CdFeCoSb₂P₆O₂₄ [R3, no. 146]
functional: PET-OMat-S (machine-learned potential)
bulk modulus B0: 69 GPa

thallium tantalum selenide [I-43m, no. 217]
functional: DFT-PBE
unit cell dimension a: 8.067 Å
density: 7.021 g/cc
avg. NN distance rNN: 2.747 Å
mean nearest-neighbour (NN) distance of tantalum for a coordination number of 4: 2.418 Å

CuPt-ordered GaAlAs2 [R3m], (11-20) surface, 4.0 Å film
functional: DFT-PBE
IP: 5.40 eV

CuAg₂TaS₂Te₂ [Cmm2, no. 35]
functional: DFT-PBE
harmonic mean of the directional hole effective masses: 0.565 m_e
energy relative to the composition-weighted average of Cu₃TaS₂Te₂ and Ag₃TaS₂Te₂ in their Cmm2 forms: -7.586 meV per atom

Ti₂W₃ [C2/m, no. 12]
functional: DFT-PBEsol
formation enthalpy: -0.05 eV/atom

(0001) hexagonal trisodium bismuthide surface [P6₃/mmc, no. 194], film thickness 9.6 Å
functional: HSEsol
computed band gap: 0.55 eV
observed: Na3Bi (6-layer polytype, P63/mmc): band gap 0.07 eV (film, 4 layers, 4.5 K, scanning tunnelling spectroscopy)

Y2O2Se [P-3m1], (11-20) surface, 7.7 Å film
functional: PET-OMAD-S (machine-learned potential)
surface energy: 1.12 J/m2

3R-molybdenum(IV) sulfide, sheet, 3 monolayers
functional: revPBE
computed band gap: 1.02 eV

LiLaSb₂ [P4/nmm, no. 129]
functional: SevenNet-0 (machine-learned potential)
V/N: 26.7 A^3/atom

YSc₃AlN₅ [Cm, no. 8], neutral point defect Nᵢ, periodic cell with 50 atoms
functional: DFT-PBEsol
remark: doubtful
total spin magnetic moment of the cell: 0.112 μ_B
largest atomic spin magnetic moment: 0.014 μ_B

(11-20) InGa₃AlP₅ surface [R3m, no. 160], film thickness 5.9 Å
functional: hybrid DFT (HSE06)
computed direct gap Eg,dir: 1.327 eV

(0001) alpha-quartz germanium oxide surface [P3₂21, no. 154], film thickness 5.7 Å
functional: DFT (LDA)
electron affinity: 6.74 eV